{"formula": "β-ReO2", "xc": "r²SCAN+rVV10", "average volume per atom [Å3/atom]": 10.3, "experimental value": "volume = 10.41 Å³/atom (diffraction)"}